Calculated properties

beta-LiAl (Fd-3m), +2% uniaxial strain along [001] | WC | density of states within about 0.2 eV of the Fermi level: 0.171 states/eV per atom | mean Fermi velocity: 5.781 10⁵ m/s
hcp Ta (P63/mmc) | PBEsol | density of states within about 0.2 eV of the Fermi level: 1.230 states/eV per atom | energy relative to the bcc structure: 303.3 meV/atom
SnSi$_{3}$C$_{4}$ (Cm, no. 8) | PBEsol | density of states within about 0.2 eV of the Fermi level: 0.185 states/eV per atom
Mg3Cu3As4 (P-43m) | PBE | density of states within about 0.2 eV of the Fermi level: 0.503 states/eV per atom
BaLaFe$_{2}$O$_{6}$ (R32, no. 155) | PBEsol | density of states within about 0.2 eV of the Fermi level: 0.345 states/eV per atom | spin polarisation near the Fermi level: -45.80 % | largest spin moment on one atom: 2.778 μB
Ga$_{2}$NSb (P3m1, no. 156) | LDA | density of states within about 0.2 eV of the Fermi level: 0.349 states/eV per atom
L12 AuCu$_{3}$ (Pm-3m, no. 221) | PBE | density of states within about 0.2 eV of the Fermi level: 0.273 states/eV per atom
Cu, under biaxial strain of +1.5% in the (110) plane | WC | density of states within about 0.2 eV of the Fermi level: 0.309 states/eV per atom | mean Fermi velocity: 10.81 10⁵ m/s
Ba$_{2}$ZrNbO$_{6}$ (Fm-3m, no. 225) | PBE | density of states within about 0.2 eV of the Fermi level: 0.223 states/eV per atom | shear modulus (Hill average): 86.63 GPa | Young's modulus (Hill average): 220.0 GPa | elastic constant C11: 302.9 GPa | elastic constant C12: 87.32 GPa | elastic constant C44: 74.82 GPa
Y$_{2}$VAs$_{2}$O$_{2}$ (P-6m2, no. 187), pressure: 2.5 GPa | PBEsol | density of states within about 0.2 eV of the Fermi level: 0.431 states/eV per atom | spin polarisation near the Fermi level: 64.89 % | largest spin moment on one atom: 1.079 μB
PtSSe (P-6m2) | LDA | density of states within about 0.2 eV of the Fermi level: 0.580 states/eV per atom
orthorhombic NiGe, (001) plane strained biaxially by +1.6%, remaining dimensions unchanged | PBE | density of states within about 0.2 eV of the Fermi level: 0.296 states/eV per atom | energy relative to the unstrained cell: 6.443 meV/atom | mean in-plane stress, positive in tension: 4.810 GPa
Re2S2SeTe (P3m1) | LDA | density of states within about 0.2 eV of the Fermi level: 0.789 states/eV per atom
Cu$_{3}$Ag$_{3}$Sn$_{2}$ (P4mm, no. 99), under biaxial strain of -3% in the (001) plane | PBE | density of states within about 0.2 eV of the Fermi level: 0.285 states/eV per atom | energy relative to the unstrained cell: 6.654 meV/atom | mean in-plane stress, positive in tension: -2.011 GPa
B19 TiPd (Pmma, no. 51) | LDA | density of states within about 0.2 eV of the Fermi level: 1.230 states/eV per atom | mean Fermi velocity: 2.802 10⁵ m/s
TaSiC$_{2}$ (P3m1, no. 156) | PBE | density of states within about 0.2 eV of the Fermi level: 0.277 states/eV per atom
Cu$_{2}$CdSnO$_{4}$ (P-3m1, no. 164), (0001) plane strained biaxially by +1.5%, remaining dimensions unchanged | PW91 | density of states within about 0.2 eV of the Fermi level: 0.596 states/eV per atom | largest spin moment on one atom: 0.000 μB
L10 NiFe (P4/mmm, no. 123), pressure: 3 GPa | PBE | density of states within about 0.2 eV of the Fermi level: 0.635 states/eV per atom | mean Fermi velocity: 4.681 10⁵ m/s | spin polarisation near the Fermi level: -40.20 % | largest spin moment on one atom: 2.606 μB; vs measured: Fe0.5Ni0.5 (alloy, Fm-3m) at ambient pressure: ordered moment 2.6 μB (for Fe, neutron diffraction and magnetometry)
K$_{2}$CoNiF$_{6}$ (P4/mmm, no. 123), under biaxial strain of +0.5% in the (001) plane | PBEsol (remark: doubtful: the run may have ended in a false, metastable or unconverged electronic or spin state) | density of states within about 0.2 eV of the Fermi level: 0.781 states/eV per atom | spin polarisation near the Fermi level: -66.37 % | largest spin moment on one atom: 2.617 μB | energy relative to the unstrained cell: 0.157 meV/atom | mean in-plane stress, positive in tension: 1.541 GPa
V$_{2}$N (P-31m, no. 162), at the lattice parameters of Ta$_{2}$N | PW91 | density of states within about 0.2 eV of the Fermi level: 0.929 states/eV per atom
CuCdS$_{2}$ (P-4m2, no. 115) | r2SCAN+D3(BJ) | density of states within about 0.2 eV of the Fermi level: 0.800 states/eV per atom | mean Fermi velocity: 2.915 10⁵ m/s
Ga3SbS4 (I4/mmm), -4.5% biaxial strain in the (001) plane, other dimensions held | r2SCAN (remark: doubtful) | density of states within about 0.2 eV of the Fermi level: 0.386 states/eV per atom
MoAg (R-3m, no. 166), at the lattice parameters of MoCu | r2SCAN+rVV10 | density of states within about 0.2 eV of the Fermi level: 0.619 states/eV per atom | mean Fermi velocity: 7.057 10⁵ m/s
BaAu5 (P6/mmm), +4.5% uniaxial strain along [1-100] | rSCAN (remark: doubtful: the k-mesh, or the interpolation on it, may be too coarse) | density of states within about 0.2 eV of the Fermi level: 0.413 states/eV per atom
alpha-Sn (Fd-3m, no. 227) | PBE | density of states within about 0.2 eV of the Fermi level: 0.080 states/eV per atom
Pb$_{2}$Ti$_{2}$Te$_{5}$ (P-3m1, no. 164) | r2SCAN+rVV10 | density of states within about 0.2 eV of the Fermi level: 0.593 states/eV per atom
MgRuAs2 (R3m) | r2SCAN+rVV10 | density of states within about 0.2 eV of the Fermi level: 0.882 states/eV per atom | mean Fermi velocity: 3.360 10⁵ m/s
BaCaCr$_{2}$O$_{6}$ (P4/mmm, no. 123), (001) plane strained biaxially by -3%, remaining dimensions unchanged | PBE (remark: not the ground state) | density of states within about 0.2 eV of the Fermi level: 0.683 states/eV per atom | spin polarisation near the Fermi level: 83.43 %
InSn (P6$_{3}$/mmc, no. 194) | rev-vdW-DF2 | density of states within about 0.2 eV of the Fermi level: 0.515 states/eV per atom
BaYMn$_{2}$O$_{5}$ (P4/mmm, no. 123) | BLYP (remark: not the ground state) | density of states within about 0.2 eV of the Fermi level: 0.299 states/eV per atom | spin polarisation near the Fermi level: 7.09 % | largest spin moment on one atom: 3.525 μB; vs measured: BaYMn2O5 (P4/nmm): ordered moment 3.91 μB (for Mn, powder neutron diffraction)
TiTaCoAl$_{3}$ (Amm2, no. 38) | PBE | density of states within about 0.2 eV of the Fermi level: 0.722 states/eV per atom | spin polarisation near the Fermi level: -22.26 % | largest spin moment on one atom: 0.707 μB
rutile IrO$_{2}$, -2% strain applied along the [110] axis | PBEsol | density of states within about 0.2 eV of the Fermi level: 0.463 states/eV per atom | energy relative to the unstrained cell: 6.631 meV/atom | uniaxial stress, positive in tension: -10.23 GPa